Computed values

At the r2SCAN shifted to the HSE06 gap level, orthorhombic Ho2CrS4 in Pca2_1, no. 29 shows a refractive index na at 589 nm of 3.64, a b-axis refractive index at 589 nm of 2.09 and a refractive index n in the crystallographic c direction at λ = 589 nm of 2.72.

According to r2SCAN+rVV10, tetragonal Rb4SiTe4 in P4_2/nmc, no. 137 has a calculated band gap of 1.97 eV.

According to r2SCAN+U, monoclinic Ni5O8 in C2/m, no. 12 has a hole eff. mass (15° from bc-plane normal) of 2.8 m₀, a mh* along b of 5.1 m₀ and a valence-band hole effective mass at an angle of 15° to c of 11 m₀.

According to DFT (r2SCAN), hexagonal Zr3Rh2Ga4 in P-6, no. 174 has an avg. Bader charge (Zr) of 1.58 e, an avg. Bader charge (Rh) of -1.57 e and an avg. Bader charge (Ga) of -0.40 e.

According to DFT (r2SCAN), tetragonal Cu2ICl in I-42d, no. 122 has a density of states effective mass for electrons of 0.23 m₀, a 300 K effective density of conduction-band states NC of 2.7e+18 cm^-3, a gap to the next-higher conduction band of 1.88 eV, an effective mass of holes of 1.4 m₀, a valence band DOS mass of 3.4 m₀ and an effective density of states in the valence band at 300 K of 1.6e+20 cm^-3.

According to DFT (r2SCAN), orthorhombic LaInGaSn in Pmmm, no. 47 has a volume of 25.6 Å^3/atom.

At the r2SCAN+rVV10 level, rhombohedral ThPuCl6 in R-3, no. 148 shows a mh (∥ ab) of 9.9 m₀ and a c-axis hole mass mh,c of 20 m₀.

According to r2SCAN shifted to the HSE06 gap, rhombohedral RbCu(BF4)2 in R-3, no. 148 has a direct optical absorption onset E_onset at 1 μm⁻¹ of 7.34 eV, a calculated excess of the optical onset over the energy gap of 3.00 eV, a direct optical absorption onset E_onset at 10 μm⁻¹ of 10.82 eV, a direct optical absorption coefficient α at λ = 589 nm of 0.00 per μm and a limiting efficiency of a 0.5-micrometre-thick solar cell based on the direct absorption spectrum of 0.0 %.

At the r2SCAN+rVV10 level, rhombohedral Na4LiBr5 in R-3m, no. 166 shows an electric field gradient Vzz at Li of 0.023 ×10²¹ V/m², a quadrupole asymmetry parameter for lithium of 0.00, a Li NQCC (absolute value) of 0.022 MHz and a highest-frequency Li NQR line of 0.011 MHz.

According to DFT (r2SCAN), tetragonal V2MoIn in P4/mmm, no. 123 has a V–Mo nearest-neighbor distance of 2.63 angstrom and a V–In nearest-neighbor distance of 2.88 angstrom.

According to r2SCAN+rVV10, trigonal EuMn2Sb2 in P-3m1, no. 164 has a volume of 26.7 Å^3/atom. Measurements on it find a volume of 27.71 Å³/atom (diffraction).

At the DFT (r2SCAN) level, tetragonal ZrCu6Si2 in P4/mmm, no. 123 shows an unscreened free-carrier plasma energy ħω_p of 5.10 eV, a minimum unscreened ħω_p over polarizations of 4.90 eV, a lowest-energy plasmon of 16.90 eV, a quasi-static Q_LSPR (−ε1/ε2) at 633 nm of 0.30, a fraction of incident sunlight absorbed by an opaque specimen of 36 % and a daylight transmittance of a 10 nm film of 31 %.